Simulation summary

HSE06 predicts that MnBr₄ [C2/c] has a sizes of the largest moments within atomic spheres (Mn) of 3.63 μB and a sizes of the largest moments within atomic spheres (Br) of 0.18 μB. HSE06 predicts that PaOBrCl [R3m] has a sizes of the largest moments within atomic spheres (Pa) of 0.73 μB. HSE06 predicts that TcCePO [P4/nmm] has a sizes of the largest moments within atomic spheres (Ce) of 0.84 μB and a sizes of the largest moments within atomic spheres (Tc) of 0.53 μB. HSE06 gives AgGa4Te7 [Pmn21] a sizes of the largest moments within atomic spheres (Te) of 0.17 μB. HSE06 predicts that Na2NiFeF7 [Imma] has a sizes of the largest moments within atomic spheres (Fe) of 4.12 μB and a sizes of the largest moments within atomic spheres (Ni) of 1.74 μB. As measured, it has an ordered moment of 5 μB (weberite, for Fe) and an ordered moment of 2.2 μB (weberite, for Ni). HSE06 predicts that MgCoP4O12 [C2/c] has a sizes of the largest moments within atomic spheres (Co) of 2.64 μB. HSE06 gives AuPdAg₂Cl₈ [P-1] a sizes of the largest moments within atomic spheres (Ag) of 0.17 μB. HSE06 gives KCuNiF6 [Ima2] a sizes of the largest moments within atomic spheres (Ni) of 1.74 μB, a sizes of the largest moments within atomic spheres (Cu) of 1.27 μB and a sizes of the largest moments within atomic spheres (F) of 0.13 μB. HSE06 gives hexagonal MnCsF₃ [P6₃/mmc] a sizes of the largest moments within atomic spheres (Mn) of 4.30 μB. Experimentally, MnCsF3 (Pm-3m) has an ordered moment of 4.77 μB (for Mn, 10 K, neutron powder diffraction). HSE06 gives CuSb₂F₁₂ [P-1] a sizes of the largest moments within atomic spheres (Cu) of 0.85 μB. HSE06 gives TiTl₂KBr₆ [P-1] a sizes of the largest moments within atomic spheres (Ti) of 0.87 μB. HSE06 predicts that CuCeRb₂Cl₈ [P-1] has a sizes of the largest moments within atomic spheres (Cu) of 0.66 μB. HSE06 predicts that C7H7Cl2CuNO [P-1] has a sizes of the largest moments within atomic spheres (Cu) of 0.70 μB. HSE06 gives TiInPbI₆ [P1] a sizes of the largest moments within atomic spheres (Ti) of 0.93 μB. HSE06 predicts that 2H-MnBaO₃ [P6₃/mmc] has a sizes of the largest moments within atomic spheres (Mn) of 2.57 μB. Experiment gives it an ordered moment of 1.31 μB (for Mn, 1.7 K, neutron powder diffraction). HSE06 gives LuCrO4 [I4122] a sizes of the largest moments within atomic spheres (Cr) of 0.80 μB.